According to r2SCAN+D3, triclinic LiAlPO5H [#2] has a unit-cell edge length a of 5.010 Å, a lattice constant b of 5.173 Å, a c lattice constant of 7.004 Å, a lattice angle α of 106.56 °, a β of 109.35 ° and a lattice angle γ of 97.90 °. As measured, it has a = 5.18, b = 7.15, c = 5.04 Å (triclinic montebrasite, structure determination from earlier work, on the paper's own axes).

According to PBE+D3, marcasite-type osmium diantimonide has a V/N of 21.4 Å^3/atom. In the lab, OsSb2 (Pnnm) shows a volume of 21.26 Å³/atom (diffraction).

At the r2SCAN+D3 level, B32 InLi shows an elastic constant C33 of 53.8 GPa, an elastic constant C44 of 41.3 GPa and an elastic constant C66 of 41.3 GPa. When it is measured, the C44 is 26.66 GPa (single crystal, 293 K, ultrasonic).

According to RPBE, melilite-type dicalcium magnesium disilicate has an incompressibility of 75 GPa. In experiments on it, the bulk modulus is 93.5 GPa (powder, synchrotron X-ray diffraction).

At the MS2 level, iridarsenite (IrAs2) [P21/c] shows a unit-cell edge length a of 6.029 Å, a lattice constant b of 6.053 Å, a c lattice constant of 6.143 Å and a β of 113.11 °. In experiments on IrAs2 (P21/c), a = 6.055, b = 6.072, c = 6.159 Å (powder, on the paper's own axes).

According to r2SCAN+rVV10, L12 PbPd3 has a formation enthalpy of -0.33 eV per atom. Measurements on it find a formation enthalpy of -118 kJ/mol (give or take 0.032, by direct synthesis calorimetry).

According to HSE06+D3, wurtzite AlN [P63mc] (remark: without LO-TO splitting) has a highest optical phonon frequency at Γ of 763 cm⁻¹. In the lab, AlN (F-43m) shows a highest zone-centre phonon of 646 cm⁻¹ (film, infrared spectroscopic ellipsometry).

According to r2SCAN+D3, zinc-blende InP [F-43m] has an elastic constant C33 of 100 GPa, an elastic constant C44 of 46.3 GPa and an elastic constant C66 of 46.3 GPa. Experiment gives it a C44 of 46 GPa.

According to BLYP, monoclinic GdNO5H2 [#4] has a unit-cell edge length a of 6.581 Å, a lattice constant b of 3.804 Å, a c lattice constant of 8.043 Å and a β of 95.47 °.

According to r2SCAN+D4, half-Heusler NiTiSb has a formation enthalpy of -0.57 eV per atom.

At the DFT-LDA level, Cs2Hg6S7 [P42nm] shows a V/N of 25.8 Å^3/atom. As measured, it has a volume of 27.62 Å³/atom (215 K, diffraction).

According to PBE+D3, Reuss's bound, as under hydrostatic pressure, rhombohedral cobalt(II) carbonate [#167] (remark: D3 may have made this false) has an incompressibility of 119 GPa. Measurements on CoCO3 (R-3c) find a bulk modulus of 125 GPa (calcite structure, powder, 300 K, high-pressure energy-dispersive XRD).

At the DFT (PBEsol) level, cubic rubidium cobalt fluoride [#221] shows a V/N of 13.7 Å^3/atom.

At the PBE0 level, α-AlLiSi2O6 shows an elastic constant C33 of 280 GPa, an elastic constant C44 of 103 GPa and an elastic constant C66 of 79.1 GPa.

At the HISS level, chalcopyrite copper gallium disulfide (structure relaxed at the r²SCAN level) shows a calculated energy band gap of 2.73 eV. Experiment gives it a band gap of 2.4 eV (chalcopyrite, direct).

At the PBE+D3 level, α-Bi2O3 [P21/c] shows a longitudinal acoustic velocity (v_L) of 3.39 km s⁻¹, a shear sound velocity of 1.86 km s⁻¹ and a Debye temperature T_D of 239 K. Measurements on it find a Debye temperature of 316 K (α).

According to BEEF-vdW, trirutile cobalt antimonate has a unit-cell edge length a of 4.743 Å and a c lattice constant of 9.500 Å. Experimentally, it has a = 4.654, c = 9.28 Å (trirutile).

At the r2SCAN+D3 level, ferroelectric LN [#161] shows a calculated min. direct gap of 4.10 eV. When it is measured, the smallest direct gap is 4.0 eV (single crystal, 298 K, direct transition).

According to HSE06+D3, monoclinic Hg3Tl2S4 [#15] has a calculated min. direct gap of 2.36 eV.

At the DFT (PBE) level, tetragonal Sn2ZnSr2OS6 [#113] shows a unit-cell edge length a of 9.786 Å and a c lattice constant of 6.415 Å. In experiments on it, a = 9.664, c = 6.33 Å (tetragonal).

At the DFT (PBEsol) level, trigonal N6H24Sb4S3O12F12 [#143] shows a formation enthalpy of -1.31 eV per atom.

At the r2SCAN meta-GGA level, orthorhombic W2BiEuO9 [#62] shows a Eu spin magnetic moment m_s of 5.95 Bohr magnetons.

According to CAM-B3LYP, scheelite strontium tungstate (structure relaxed at the r²SCAN level) has a calculated energy band gap of 9.29 eV.

According to r2SCAN meta-GGA, CaTi2O4-type magnesium chromite has a V/N of 9.3 Å^3/atom. Experimentally, MgCr2O4 (Fd-3m) has a volume of 10.32 Å³/atom (293 K, diffraction).

According to PBE+D3, tetragonal cerium tetraboride [#127] has a unit-cell edge length a of 7.116 Å and a c lattice constant of 4.042 Å. Measurements on CeB4 (P4/mbm) find a = 7.202, c = 4.093 Å (tetragonal).

At the revPBE level, pyrochlore Y2Ti2O7 [Fd-3m] shows a calculated min. direct gap of 2.81 eV.

According to r2SCAN meta-GGA, half-Heusler MnNiSb [F-43m] has a cohesive energy per atom of 3.86 eV per atom.

According to rVV10, monoclinic Li2MoO6Te [#14] has a formation enthalpy of -1.97 eV per atom.

According to BEEF-vdW, orthorhombic SnZrS3 [#62] has a formation enthalpy of -1.16 eV per atom.

According to HSE06+D3, 1T-zirconium(IV) sulfide [#164] (remark: the highest polar mode's) has a zone-centre transverse optical phonon frequency of 346 cm⁻¹.

At the PBE0 level, cubic InMnCu2 [#225] shows a V/N of 15.3 Å^3/atom. Experiment gives InMnCu2 (Fm-3m) a volume of 14.80 Å³/atom (diffraction).

According to LAK, delta-molybdenum mononitride [#186] has a net spin moment of 0.00 μB per atom.